When a neutral Zn-on-Pt antisite (Zn_Pt) in orthorhombic Pt2Cu5Zn (Pbam) (32-atom supercell) is calculated with r²SCAN, the average displacement of first-nearest-neighbor atoms away from the defect site is -0.014 Å and the maximum displacement of a host atom from its unrelaxed position is 0.046 Å. When hexagonal Ti2SiN (P63/mmc) is calculated with HISS, the electronic density of states near the Fermi level (within about 0.4 eV) is 0.309 states/eV per atom. We ran PET-OMat-S (machine-learned potential) on the (001) face of tetragonal Ti4O5 (I4/m) (4.1-Å-thick slab) and found that its surface energy γ is 0.76 J m-2. We ran HSE on a Ti-on-Al substitution (Ti_Al) in tetragonal RuAl2 (I4/mmm) (1-in-18 replacement) and found that its calculated widest band gap in the vicinity of the Fermi level is 0.416 eV and its calculated occupied-unoccupied gap is 0.000 eV. In the lab, undoped RuAl2 (Fddd) shows a band gap of 0.3 eV (polycrystal, 95% dense, Arrhenius fit of resistivity above 500 K). We ran HSE on the (110) face of tetragonal Au4Ag3Al (P4/mmm) (10.5-Å-thick slab) (remark: doubtful) and found that its electronic density of states near the Fermi level (within about 0.2 eV) is 0.240 states/eV per atom. When a (001) film of ScPdIn2 (about 11 Å thick (on the ordered crystal's own axes), with Sn for the outermost In) is calculated with BEEF-vdW, the work function Φ is 4.56 eV. When a Mo-on-Ge substitution (Mo_Ge) (site 2 of 3) in triclinic CaGe2O5 (P-1) (1-in-12 replacement) is calculated with r²SCAN+rVV10, the substitution energy is -0.21 eV. When the (11-20) face of hexagonal KYO2 (P63/mmc) (5.1-Å-thick slab) is calculated with r²SCAN+D3(BJ), the VBM depth below vacuum is 3.20 eV. We ran r²SCAN on the (110) face of tetragonal MgNb2Ir3 (P4/mmm) (6.2-Å-thick slab) and found that its surface energy γ is 2.30 J m-2. We ran PET-OMAD-S (machine-learned potential) on orthorhombic YAuGe (Cmc21) and found that its Hill-averaged shear modulus GH is 47.91 GPa, its E_VRH is 123.8 GPa, its polycrystalline Poisson's ratio ν (Hill average) is 0.292, its aggregate compressional wave velocity VP is 4.081 km/s, its speed of sound (shear waves, polycrystal) is 2.211 km/s and its θD from elastic constants is 269.5 K. Measurements on YAuGe (P63mc) find a Debye temperature of 289 K (calorimetric, T^3 term of the low-temperature specific heat). We ran GGA-PBEsol on the (010) face of monoclinic IrCo2Cu2Al5 (C2/m) (4.0-Å-thick slab) and found that its work function Φ is 4.49 eV. When SrPdCuAsSb (P4/nmm) is calculated with vdW-DF3-opt1, the electronic density of states near the Fermi level (within about 0.2 eV) is 0.410 states/eV per atom. When rhombohedral Ag2Cu7 (R-3) is calculated with EAM (force field), the elastic stiffness constant C44 is 39.63 GPa, the polycrystalline Poisson's ratio ν (Hill average) is 0.362, the aggregate compressional wave velocity VP is 4.682 km/s, the speed of sound (shear waves, polycrystal) is 2.180 km/s and the θD from elastic constants is 309.1 K. When the (11-20) face of trigonal Rb2YScS4 (P-3m1) (3.9-Å-thick slab) is calculated with r²SCAN, the calculated Eg^dir is 3.245 eV. When the (110) face of tetragonal ScCrO4 (I41/amd) (9.5-Å-thick slab) is calculated with TASK, the magnetic moment per atom is 0.17 μB/atom. When a neutral Sb-on-P antisite (Sb_P) in tetragonal B4PAsSb2 (I-42m) (40-atom supercell) is calculated with DD-PBE0, the calculated widest band gap in the vicinity of the Fermi level is 1.187 eV and the calculated occupied-unoccupied gap is 1.187 eV.